At the PBE0 level, neutral V_O (4-fold site) in rhombohedral SnCdO3 [#155] (30-atom cell) shows a calculated largest energy gap near the Fermi level of 1.211 eV and a calculated electronic gap between occupied and empty levels of 1.211 eV. Experimentally, undoped SnCdO3 (Pnma) has a band gap of 3.0 eV (powder). According to HSE06, a neutral F interstitial in Ca6MnN5 [P63/mcm] (24-atom cell) (remark: doubtful) has a calculated largest energy gap near the Fermi level of 1.788 eV. According to PBE, trigonal In2NP(11-20) surface [#156] (3.9 Å film) has an ionization energy of 5.33 eV. According to HSE06@PBE, the (100) surface of orthorhombic ZnSiN2 [Pna21] (5.2 Å film) has a calculated electronic band gap of 3.57 eV.